{"compound": "NaSO4", "space_group": "P-1, triclinic", "method": "HSE06", "mean atomic volume [Å^3/atom]": 13.1, "lab value": "volume = 12.66 Å³/atom (150 K, diffraction)"}